Compound	Symmetry	Functional	Calculated bandgap energy [eV]	lab value
TaSe<sub>2</sub>Br<sub>2</sub>	P-1, no. 2	HSE06	1.7	-
LaNiSi	I41md	r2SCAN+rVV10	0.0	band gap 0 eV (a metal, no gap)
BaCu<sub>2</sub>S<sub>2</sub> (barium copper sulfide)	Pnma, no. 62	HSE06	2.0	band gap 2.3 eV (α)
NaTl<sub>2</sub>CoCl<sub>6</sub> (sodium thallium cobalt chloride)	Fm-3m, no. 225	HSE06	2.8	-
Ca<sub>2</sub>PCl	C2/c, no. 15	HSE06	2.2	-
BiCdSbO<sub>6</sub>	P312, no. 149	HSE06	2.2	-
Tl<sub>2</sub>Zn<sub>3</sub>Se<sub>4</sub> (thallium zinc selenide)	P-4m2, no. 115	HSE06	1.2	-
Be<sub>3</sub>ZnPo<sub>2</sub>Te<sub>2</sub>	Pm, no. 6	HSE06	2.0	-
CsAlTiO4	F-43m	HSE06	6.0	-
zinc-blende AlP	F-43m	HSE06+D3	2.2	band gap 2.45 eV (300 K, indirect absorption edge)
RbGaO<sub>2</sub> (rubidium gallium oxide)	I-42d, no. 122	HSE06	4.8	-
rubidium hydroxide (RbOH)	Pnma, no. 62	DD-r2SCANH with spin-orbit coupling	7.6	-